Calculated properties

Mn₂TaAl (Fm3̄m) by PBEsol => ρ 10.14 g/cc, decomposition energy ΔE_d (compound minus competing phases) -10 meV per atom, total density of states (TDOS) at E_F 0.75 per eV per atom
MnCo3 (P63/mmc) by PBEsol => atomic volume 10 Å^3/atom
Nb₄Fe₇Sn (P3̄m1) by PBEsol (remark: the magnetic order is undecided) => maximum local magnetic moment 1.48 Bohr magnetons, saturation magnetic polarisation J_s 0.40 T, absolute value of the spin polarization at E_F 16 %, energy change from FM to the most stable non-FM ordering -6 meV per magnetic atom
Sr₂N(0001) (R3̄m) by r²SCAN+rVV10 => surface energy γ 0.5 J/m^2
Cu₃FeIn₂Te₆(103) (P4̄m2) by r²SCAN+rVV10 (remark: may be polar) => surface energy γ 0.5 J/m^2
Nb₃C (C2/m), spin-unpolarized by r²SCAN => ρ 7.96 g/cc, cohesive energy per atom 7.13 eV atom⁻¹, total density of states (TDOS) at E_F 0.553 per eV per atom
In₂SiSe₅ (C222₁) by r²SCAN+rVV10 => magnetic moment per atom 0.0 Bohr magnetons per atom
Ta₃Te (P2₁/m) by r²SCAN => ρ 12.20 g/cc, decomposition energy ΔE_d (compound minus competing phases) 68 meV per atom, cohesive energy per atom 6.67 eV atom⁻¹, total density of states (TDOS) at E_F 0.58 per eV per atom
SnGeO3 (R-3) by r²SCAN+rVV10 => computed minimum direct band gap 3.29 eV
YAl₄N₅ (Pca2₁) by r²SCAN+rVV10 => atomic volume 11 Å^3/atom
AgZnAlO₃ (P2₁) by r²SCAN => atomic volume 12 Å^3/atom
Sc₂O₃ (Ibam), spin-unpolarized by r²SCAN => atomic volume 12 Å^3/atom [experiment: Sc2O3 (Ia-3): volume = 11.96 Å³/atom (diffraction)]
Ti2W8Mn5 (P42/mnm), (101) surface by r²SCAN => surface energy γ 3.0 J/m^2
Nb₂V₅O₁₀(011̄) (P1̄) by r²SCAN => surface energy γ 1.1 J/m^2
Ba₂SrPb₂Sn₄ (Cmmm) by r²SCAN+rVV10 => computed band-gap energy 0.0 eV
CaAl2TaS6 (P-1) by r²SCAN+rVV10 => E_form -1.5 eV atom⁻¹
PdSc2O4 (Cmce) by r²SCAN => atomic volume 12 Å^3/atom
TlCoF₅ (C2/c) by r²SCAN+U => spin polarisation of the current along its most favourable direction 0.00 %, maximum altermagnetic spin splitting 0.00 eV, mean altermagnetic band splitting 0.000 eV, E(lowest non-altermagnetic order) − E(lowest altermagnetic order) -0.4 meV per magnetic atom
V₇WO₁₆ (Cm), transition: Curie by HSE06 fit to orders => paramagnetic Curie temperature θ_p by energy-mapping analysis with HSE06 87 K
BaFe₂O₄ (P6₃22) by HSE06 => computed minimum direct band gap 4.83 eV, ρ 4.55 g/cc, decomposition energy ΔE_d (compound minus competing phases) 17 meV per atom [experiment: BaFe2O4 (hexagonal, P63/mmc): density = 4.78 g/cm³ (298 K, X-ray)]
P₂SeS₄ (C2) by r²SCAN => computed band-gap energy 2.4 eV
HgGeSe (P21/m) by G0W0@HSE06 with spin-orbit coupling => E_inv (G0W0, negative for inverted bands) 0.25 eV, class margin from G₀W₀ quasiparticle energies 0.25 eV, lasting inversion energy E_inv at the G_0W_0 level 0.25 eV
La5Al12 (I-4m2) by r²SCAN => atomic volume 24 Å^3/atom
Zr₃BN₅ (P2₁/c) by r²SCAN => atomic volume 12 Å^3/atom